First-principles data

| crystal | space group | system | functional | remark | result | measured |
|---|---|---|---|---|---|---|
| Nb3WCN2 | Imm2 | - | PBEsol | - | formation energy -0.80 eV/atom | - |
| Li2YScSeS3 | Pm | - | GW (G0W0@r2SCAN) | - | calculated E_g 3.18 eV | - |
| V3GaO8 | Cm | ε_[010] = -1.2%, uniaxial | r2SCAN | - | largest atomic spin magnetic moment 0.761 Bohr magnetons; strain energy E_s 1.179 meV per atom; uniaxial stress (tension positive) -2.839 GPa | - |
| CsRbK4Te2H2 | I4/mmm | ε_[110] = -3%, uniaxial | M08-SO | - | calculated smallest valence-to-conduction band gap at the same k-point 4.653 eV | - |
| NiAs-type BaO | P63/mmc | - | HSE06 | - | calculated smallest valence-to-conduction band gap at the same k-point 3.803 eV | BaO (NaCl type, Fm-3m): smallest direct gap 3.98 eV (single crystal, 2 K, direct gap at X point) |
| MgGeN2 | P3m1 | - | GLLB-SC | - | electron effective mass 0.19 m_e | - |
| Ga2S3 | Imm2 | biaxially strained by +1% in the (001) plane | evGW0@r2SCAN | - | calculated E_g 3.21 eV | unstrained Ga2S3 (monoclinic, Cc): band gap 3.05 eV (single crystal, 300 K, thermoreflectance) |
| Au2InSn | R3m | - | LDA | doubtful | Fermi velocity averaged over the Fermi surface 10.26 10⁵ m/s | - |
| LiAgGa2Se4 | I-4 | - | MACE-MPA-0 (machine-learned potential) | - | V/N 25.0 A^3/atom | - |
| LiScC | F-43m | - | HSE06 | doubtful: it includes the strain energy of another functional's geometry | formation energy -0.36 eV/atom | - |
| Ir2Te | P63/mmc | - | MACE-MPA-0 (machine-learned potential) | doubtful: it relaxed to a cell whose proportions differ from the given one's by over 8% | B_0 150 GPa | - |
| Ti2ZnSi | P4/mmm | - | r2SCAN | - | density ρ 5.348 g/cc; average distance from each atom to its closest neighbor 2.673 Å; cell parameter a 2.727 Å; c 7.901 Å; mean distance between the silicon site and the 12 closest atoms 2.679 Å | - |
| BaPt3B2 | P6/mmm | - | r2SCAN | - | calculated E_g 0.00 eV | - |
| GaVO4 | Cmcm | - | MS-B86bl | - | electron effective mass 2.52 m_e | - |
| Mo3TiC2Sn2 | P3m1 | - | PET-OMAD-S (machine-learned potential) | - | G_H 65.22 GPa; E_VRH 172.4 GPa; elastic stiffness coefficient c11 239.8 GPa; elastic stiffness coefficient c12 115.1 GPa; elastic stiffness coefficient c13 126.3 GPa; elastic stiffness coefficient c33 237.5 GPa | - |
| V2Cu2C | R-3m | lattice fixed to that of V2Pd2C | optB86b-vdW | - | calculated E_g 0.00 eV | - |